First-principles data

| Crystal | Symmetry | System | Method | Remark | Result | observed |
|---|---|---|---|---|---|---|
| KIO₃ | R3c | - | DD-r2SCANH with spin-orbit coupling | - | smallest vertical gap relative to the band gap E_g, both from DD-r2SCANH 0.00 eV | - |
| MgLa₃N(111) surface | Pm3̄m | - | r2SCAN | perhaps lowered by a distortion | surface energy σ 0.91 J m-2 | - |
| rhombohedral In₂ZnS₄ | R3m | - | HSE06 | - | theoretical min. direct gap 1.10 eV | optical gap 2.99 eV (from a fit that assumes a direct allowed transition, at 91 K, by optical absorption, on a single crystal) |
| In2SbTe | P4/mmm | - | Meep, on r2SCAN | - | wire grid polarizer contrast ratio at 193 nm 13.3 dB; wire grid polarizer transmission (193 nm) 27 % | - |
| Sn₃Rb₂O₇(001) surface | Pnma | - | r2SCAN | - | surface energy σ 0.67 J m-2 | - |
| Zn₂CdCaS₄ | I4̄2m | - | r2SCAN | - | formation energy from the elements -1.18 eV atom⁻¹ | - |
| Sb₃TeSe₂ | P3̄m1 | - | r2SCAN+D4 | - | magnetization M 0.00 μB per atom | - |
| CsCl-type CoZr | - | - | r2SCAN | - | shear modulus 67 GPa; modulus of elasticity in tension 173 GPa | shear modulus 49.2 GPa (polycrystal, 296 K, ultrasonic), Young's modulus 132 GPa (polycrystal, 296 K, ultrasonic) |
| K6Si10O23 | Amm2 | - | TASK | - | theoretical difference between the minimum direct gap and the fundamental gap with the TASK functional 0.13 eV | - |
| Ru₆Bi₄O₁₉ | P1 | - | r2SCAN | - | formation energy from the elements -1.14 eV atom⁻¹ | - |
| AlNi₈Si₂ | R3̄c | - | r2SCAN | - | formation energy from the elements -0.41 eV atom⁻¹ | - |
| HfTa2 | P63/mmc | (21-30) surface | r2SCAN | - | surface energy σ 2.30 J m-2 | - |
| Pt₃CoO₆ | Cmmm | - | r2SCAN | - | formation energy from the elements -0.76 eV atom⁻¹ | - |
| CoLuO₃ perovskite(121) surface | - | no spin | r2SCAN | - | surface energy σ 1.83 J m-2 | - |
| Ho2SeS2 | Immm | - | r2SCAN, at 300 K with vibrations | - | mean atomic volume at T = 300 K (r²SCAN, lattice vibrations included) 27.23 Å^3/atom | - |
| Ir₂Ca₃O₉ | R3̄c | - | r2SCAN | - | magnetization M 0.00 μB per atom | - |
| CaAl2Se4 | Cccm | - | r2SCAN+rVV10 | - | mass density 3.90 g/cm3; ΔE vs. competing phases 6 meV/atom; crystal binding energy relative to isolated atoms 4.32 eV atom⁻¹ | - |
| CaI₂ | P3̄m1 | - | HSE06+D3 | - | theoretical energy band gap 4.36 eV | band gap 6.0 eV |
| Ga₂Sr₃As₄(100) surface | C2/c | - | r2SCAN+rVV10 | - | surface energy σ 0.72 J m-2 | - |
| HgAgTeF(211) surface | Pmma | - | r2SCAN | perhaps lowered by a distortion | surface energy σ 0.14 J m-2 | - |
| Ga₂Te₃ | Cc | - | PBEsol, with HSE06's band energies | - | acoustic scattering fraction of the p-type resistivity ρ_ac/ρ (nearest 5%) 5 %; hole transport lifetime τ_tr 43 fs; hole mobility along the highest-mobility axis (full matrix elements) 370 cm² V⁻¹ s⁻¹; absolute value of the Seebeck coefficient S at p = 10¹⁸ cm⁻³ (p-type, same model) 360 uV/K; m*_DOS,h (HSE06 bands) 0.39 m_0; hole weighted mobility μ_w (mobility × DOS mass^(3/2)) 56 cm² V⁻¹ s⁻¹ | - |
| ThSr₂O₄(010) surface | Pbam | - | r2SCAN | - | surface energy σ 0.88 J m-2 | - |
| calcium ferrite-type MgAl2O4 | Pnma | - | Boltzmann equation in the hybrid HSE06 | - | relative weight of the Wigner coherence term in κ_lat at 300 K (BTE with the HSE06 hybrid functional) 11.89 %; anisotropy factor κ_lat(max)/κ_lat(min) at T = 300 K from the BTE with the HSE06 hybrid functional 2.71; HSE06 lattice thermal conductivity along the least conductive direction at 300 K 5.71 W/(m·K); mode-averaged relative phonon linewidth ⟨Γ/ω⟩ (HSE06 + BTE, 300 K) 1.96 %; direction-averaged lattice thermal conductivity κ_lat at 300 K from the HSE06 phonon BTE 9.05 W/(m·K) | MgAl2O4 (spinel, Fd-3m): thermal conductivity 0.15 W/(cm K) (single crystal, 298 K) |
| La3SbO | Pm-3m | (111) surface | r2SCAN+rVV10 | - | surface energy σ 1.03 J m-2 | - |
| Pb3Cu6ZnFe2S12 | I-4 | (103) surface | r2SCAN | - | surface energy σ 0.35 J m-2 | - |
| Ga₂SiTe | I4̄2d | - | Boltzmann equation in r2SCAN | - | relative coherence contribution to the lattice thermal conductivity at 300 K (BTE, r2SCAN) 0.88 %; lattice thermal conductivity anisotropy ratio κ_max/κ_min at 300 K (BTE, r2SCAN) 1.12; smallest principal value of the lattice thermal conductivity tensor at 300 K from the Boltzmann transport equation with r²SCAN 10.89 W/(m·K); average relative linewidth ⟨Γ/ω⟩ at 300 K from the r2SCAN phonon Boltzmann equation 0.58 %; r2SCAN direction-averaged lattice thermal conductivity κ_L at 300 K 11.79 W/(m·K) | - |
| MnBi₂S₄ | C2/m | - | r2SCAN+rVV10 | - | formation energy from the elements -0.64 eV atom⁻¹ | - |
| LiGeF₃ | R3m | - | r2SCAN+rVV10 | - | K_0 29 GPa | - |
| Ta₂O₅ | Pmmn | - | r2SCANh | - | theoretical min. direct gap 4.36 eV; theoretical E_g (with SOC) 3.70 eV; mass density 7.64 g/cm3; ΔE vs. competing phases 12 meV/atom | Ta2O5 (Amm2): band gap 4.0 eV (powder, diffuse reflectance); Ta2O5 (phase not stated): band gap 4.0 eV (approximate); Ta2O5 (rhombic): density 8.2 g/cm³ |
| BiSnSbO6 | P312 | - | r2SCAN | - | volume 13.7 Å^3/atom | - |
| LaZnGeH | P3m1 | - | DD-RSH-CAM with spin-orbit coupling | - | theoretical energy band gap 0.42 eV | - |
| Zr₃Sc₂N₄ | P3̄m1 | - | r2SCAN | - | middle principal plasma frequency normalised by the highest 1; α_sol (flat surface) 49 %; T_vis (daylight, 200 nm thick film) 0.00 %; quasi-static Q_LSPR (−ε_1/ε_2) at 555 nm 0.04; reflectivity R(λ = 555 nm) 36 %; absolute reflectance anisotropy between polarizations at 555 nm 19 points | - |